DFT results

HISS gives Co5Fe [#65] a computed E_g of 0.0 eV. r2SCAN gives AlGa5N3As3 [#156] a formation enthalpy of -0.3 eV per atom. PET-OMat-S (machine-learned potential) gives ReNi4 [#87] an incompressibility of 236 GPa. HSE06 predicts that rock-salt MgTe (under uniaxial strain of +0.5% in the [001] direction) has a computed E_g (direct) of 3.020 eV, a 50th-percentile optical transition energy of 5.159 eV, an E_strained − E_unstrained of 0.165 meV atom⁻¹ and a tension-positive uniaxial stress of 0.412 GPa. In experiments on unstrained MgTe (F-43m), the band gap is 3.6 eV. PET-OMat-S (machine-learned potential) gives PdCo2Mn [#156] a formation enthalpy of 0.1 eV per atom. GFN1-xTB (tight binding) predicts that Mo3VSSe7 [#6] (remark: doubtful: it relaxed to a cell whose proportions differ from the given one's by over 8%) has a DOS within ~0.4 eV of E_F of 0.504 states/eV per atom. BEEF-vdW predicts that Ag4NiPt5 [#123] (same cell size and shape as Pt5NiZn4) has a magnetic moment of 0.1 Bohr magnetons per atom. r2SCAN gives LiYbRhSb [F-43m] a computed E_g of 0.0 eV. TASK gives CsSbTe2 [#160] (strained +3.6% in shear between [0001] and [11-20]) (remark: doubtful) a hole effective mass (harmonic mean over directions) of 1.466 m_0. r2SCAN predicts that PtCo4Mn [#10] has a magnetic moment of 1.9 Bohr magnetons per atom. r2SCAN+D3(BJ) gives P2SSe2 [#12] (external pressure of 0.5 GPa) a computed E_g of 0.3 eV. BEEF-vdW predicts that LaSn [Pm-3m] (remark: doubtful: the cell is unstable against strain in DFT) has an elastic constant C11 of -4.58 GPa, an elastic constant C12 of 75.66 GPa and an elastic constant C44 of -11.61 GPa. PBEsol+D3 predicts that Cd5MgS6 [#21] has a computed E_g of 1.3 eV. r2SCAN predicts that defect chalcopyrite Al2CdSe4 [#82] (+1.6% isotropic strain within the (001) plane) has an ε_zz (z normal to the (001) plane) of -1.938 %. PBEsol gives CuCsF6 [#148] (+1.5% isotropic strain within the (10-10) plane) (remark: doubtful) a hole effective mass (harmonic mean over directions) of 8.681 m_0. HSE06 gives VNbCaO6 [#2] (P-1 atomic arrangement with 67% mixed pairs) a computed E_g of 4.2 eV.